Computed values

Ti₄Fe₃Cu (#229) was studied in r²SCAN, where its volume equals 14 Å^3/atom.
CuCoScF₇ (#2) was studied in r2SCAN+U, where its volume equals 12 Å^3/atom.
Within r2SCAN+rVV10, BNO₄ (#4) is found to have a volume of 12 Å^3/atom.
Sc₂WNiOs₄B₂ (#127) was studied in GGA-PBEsol, where its volume equals 13 Å^3/atom.
Within r2SCAN+rVV10, La₂TiWS₆ (#2) is found to have a volume of 22 Å^3/atom.
Within r²SCAN, BaAg₄O₃ (#166) is found to have a volume of 16 Å^3/atom.
Rb₂ThIrO₆ (#225) was studied in HSE, where its volume equals 15 Å^3/atom.
MnPoO₃ (#148) was studied in r2SCAN+U, where its volume equals 15 Å^3/atom.
NiAs-type CoS (P63/mmc) was studied in r2SCAN+rVV10, where its volume equals 13 Å^3/atom. Measurements on it find a volume of 12.66 Å³/atom (diffraction).
CdZnSn2Sb4 (Pc) was studied in r2SCAN+rVV10, where its volume equals 33 Å^3/atom.
Ni₂Cu₃Cd₄Zn₃ (#38) was studied in r2SCAN+rVV10, where its volume equals 14 Å^3/atom.
NiIn₂GeO₆ (#20) was studied in r2SCAN+U, where its volume equals 12 Å^3/atom.